First-principles data

- AlB2N2P in P3m1, +1.5% biaxial strain in the (0001) plane: LAK atomic volume 9.9 A^3/atom
- WC-type VN in P-6m2: GGA-PBEsol atomic volume 8.3 A^3/atom [lab value: VN (Fm-3m): volume = 8.79 Å³/atom (diffraction)]
- orthorhombic BGaInP₃ in Imm2: LDA atomic volume 18.1 A^3/atom
- CO₂-V: rev-vdW-DF2 atomic volume 7.7 A^3/atom [lab value: CO2 (Pa-3): volume = 14.82 Å³/atom (150 K, diffraction)]
- tetragonal Ba in I4/mmm: r²SCAN atomic volume 65.1 A^3/atom [lab value: Ba (Im-3m): volume = 62.50 Å³/atom (5 K, diffraction)]
- tetragonal intermetallic PtAu in P4/mmm: GGA-PBE atomic volume 16.7 A^3/atom
- LiC in Immm: PET-OMAD-S+D3(BJ) (machine-learned potential) atomic volume 10.9 A^3/atom [lab value: volume = 11.99 Å³/atom (diffraction)]
- cubic tantalum indium carbide Ta₃InC in Pm3̄m: LDA atomic volume 15.6 A^3/atom